compound & space group & case & functional & remark & result & expt. \\
\hline
ε-CoSi & - & neutral interstitial boron ($\mathrm{B_{i}}$), 32-atom supercell, Co-rich conditions & PET-OMat-S (machine-learned potential) & - & defect formation enthalpy ΔH$_f$ 3.0 eV & - \\
Mg$_4$SnGeSi$_2$O$_{12}$ & P1, No. 1 & - & SevenNet-l3i5 (machine-learned potential) & - & compression modulus 86 GPa & - \\
BaFe$_2$Al$_9$ & P6/mmm, No. 191 & neutral iron vacancy defect ($\mathrm{Vac_{Fe}}$), simulation box of 24 atoms & DFT-r2SCAN & - & average outward breathing displacement of the defect's nearest neighbours 0.008 Å; maximum change in position of a host atom 0.086 Å & - \\
GaP & - & - & DFT (LDA) & - & VRH shear modulus G 54.68 GPa; Hill-averaged Young's modulus 135.8 GPa; c$_{11}$ 139.1 GPa; c$_{12}$ 61.84 GPa; c$_{44}$ 69.04 GPa; VRH Poisson's ratio 0.242 & shear modulus 55.3 GPa (isotropic average of measured elastic constants), Young's modulus 142.9 GPa (zincblende, isotropic polycrystal average), C11 143.9 GPa (zinc blende), C12 62 GPa, C44 70.47 GPa (zincblende, single crystal, 300 K, n-type, 1-8e16 cm-3), Poisson's ratio 0.31 (single crystal) \\
Hf$_2$GeSiO$_8$ & I$\bar{4}$, No. 82 & neutral hafnium vacancy defect ($\mathrm{Vac_{Hf}}$) (site 1 of 2), simulation box of 24 atoms & vdW-DF-cx & - & total magnetic moment per cell 4 μB; maximum spin magnetic moment on a single atom 0.744 μB & - \\
TiSi & Cmmm & (100) surface, 9.0 Å film & rVV10 & doubtful: it includes the strain energy of another functional's geometry & surface formation energy 1.7 J m-2 & - \\
FeNiB2 & Pmn21 & (100) surface, 4.6 Å film & DFT-r2SCAN & doubtful & electronic DOS in a window of about ±0.2 eV centered on the Fermi energy 0.397 states/eV per atom & - \\
fluorite-type NiSi$_2$ & - & arsenic replacing silicon ($\mathrm{As_{Si}}$), site fraction 1/16 & DFT-PBE & - & electronic DOS in a window of about ±0.4 eV centered on the Fermi energy 0.293 states/eV per atom & - \\